First-principles data

* Au4Pb2As3Sb [Cm]: DFT (PBE) formation enthalpy 0.16 eV/atom
* Mo3ReS5Te3 [Cm], 2D form, 2 monolayers: DFT (PBEsol) (remark: doubtful) electron work function 4.70 eV
* CrB-type strontium monosilicide(001) slab, film thickness 12.2 Å: DFT (PBE) electron work function 2.85 eV
* C15 YIr2 [Fd-3m]: r2SCAN meta-GGA (remark: doubtful: the average over energy may be far from the value at the Fermi level itself, and can even change the other way) DOS within ~0.4 eV of EF 0.704 states/eV per atom
* cubic GeTe [Fm-3m], (100) surface, 18.0 Å film: rVV10 (remark: doubtful: it includes the strain energy of another functional's geometry) E_surf 0.31 J m-2
* GeSSe [P2/m], sheet, 2 layers: PBE+D3(BJ) DOS within ~0.2 eV of EF 0.127 states/eV per atom
* VO2 (vanadium dioxide), (100) slab, ca. 9 Å thick, outermost oxygen exchanged for selenium: RPBE net magnetization 0.36 μB per atom
* Mg3CdH5F3 [Amm2], neutral missing H atom (site 2 of 2), supercell of 24 atoms: mBJ cell spin magnetic moment 1 Bohr magnetons, largest on-site spin moment 0.155 Bohr magnetons
* Sr2CaTa3O9 [P4/mmm], neutral missing Ta atom (site 1 of 2), supercell of 30 atoms: DFT (PBEsol) DOS within ~0.4 eV of EF 0.073 states/eV per atom
* Sb4SeS3I4 [Pm]: HSE06 hybrid DFT (remark: doubtful: it includes the strain energy of another functional's geometry) SbSeI–SbSI mixing energy (Pnma endmembers as reference) 1.682 meV per atom
* TiGe2O6(001) slab [C2], film thickness 5.8 Å: DFT (PBEsol) average nearest-neighbour interatomic distance 1.721 angstrom, height difference between the highest and lowest nuclei in the film 2.881 angstrom, shortest interatomic distance 1.690 angstrom
* TlPb, (11-20) slab, ~10 Å thick ({110} of the parent cubic lattice): DFT-LDA theoretical bandgap energy 0.00 eV
* α-quartz germanium dioxide(0001) slab [P3221], film thickness 5.7 Å: DFT (PBEsol) E_surf 1.72 J m-2
* Ni6CuIn2Au3 [Pmm2]: DFT-LDA (remark: doubtful: it includes the strain energy of another functional's geometry) formation enthalpy 0.07 eV/atom
* Pb2SSe [R-3m], P substituting for S, 25% P: mBJ theoretical largest eigenvalue gap in the neighborhood of the Fermi level 0.389 eV, theoretical energy of the lowest unoccupied state relative to the highest occupied state 0.000 eV; vs expt.: undoped PbS0.5Se0.5 (alloy, Fm-3m): band gap = 0.33 eV (300 K)
* FeNiP [P-62m], neutral missing Ni atom, supercell size: 27 atoms, reference: pure elements: DFT (PBEsol) formation enthalpy 0.86 eV
* chalcopyrite zinc germanium arsenide(110) slab, film thickness 7.9 Å: DFT (PBE) electron affinity (EA) 4.51 eV; vs expt.: ZnGeAs2 (chalcopyrite, I-42d): electron affinity = 4.2 eV
* InGaSe2 [P3m1], 2D form, 2 monolayers: PBE+D3(BJ) cleavage energy Ecl 0.33 J m-2
* AlBN2(11-20) slab [R3m], film thickness 8.6 Å: rSCAN (remark: doubtful: it includes the strain energy of another functional's geometry) E_surf 1.32 J m-2
* GeSnO4 [Cmmm]: DFT (PBEsol) a-axis length 6.449 angstrom, cell length b 6.561 angstrom, c lattice constant 3.061 angstrom
* LaBiO2I2 [P4mm]: r2SCAN+rVV10 harmonic mean of the directional hole effective masses 0.741 mₑ, Voigt–Reuss–Hill shear modulus 18.71 GPa, VRH-averaged elastic modulus E 47.43 GPa, elastic modulus C11 106.9 GPa, elastic modulus C12 33.22 GPa
* 3R-MoSSe [R3m]: PBE+D3(BJ) formation enthalpy -0.84 eV/atom
* CoPtNi(110) slab [I4mm], film thickness 3.7 Å: EAM (force field) E_surf 2.50 J m-2
* B3 zinc oxide: r2SCAN meta-GGA formation enthalpy -1.65 eV/atom; vs expt.: ZnO (zincite, P63mc): formation enthalpy = -348.28 kJ/mol, or -1.8048 eV/atom (298 K)
* Ca2P [R-3m], (10-11) surface, 7.1 Å film: DFT (PBEsol) DOS within ~0.2 eV of EF 0.450 states/eV per atom
* 2H-lead iodide [P-3m1]: HSE06 hybrid DFT theoretical bandgap energy 2.89 eV; vs expt.: band gap = 2.3 eV (hexagonal, 300 K, direct)
* NaInTe2 [I4/mcm], (101) surface, 8.1 Å film: PBE0@PBE electron affinity (EA) 3.32 eV
* WMoSSe3 [P3m1]: rev-vdW-DF2 a-axis length 3.269 angstrom, c lattice constant 12.87 angstrom
* ZnCl2 (zinc chloride) [I-42d], substitutional Au on the Zn site, 1 in every 10 substituted: PBE0@PBE (remark: doubtful) theoretical largest eigenvalue gap in the neighborhood of the Fermi level 2.241 eV
* GaP (gallium phosphide): DFT-LDA volume per atom 19.7 Å3/atom; vs expt.: volume = 20.24 Å³/atom (diffraction)
* SrCu2O3 [Cmmm], (100) surface, 8.0 Å film: DFT (PBE) electron affinity (EA) 4.25 eV
* NbNiSi [F-43m], substitutional Co on the Ni site, 12.5% Co doping: DFT (PBE) (remark: doubtful) DOS within ~0.4 eV of EF 0.784 states/eV per atom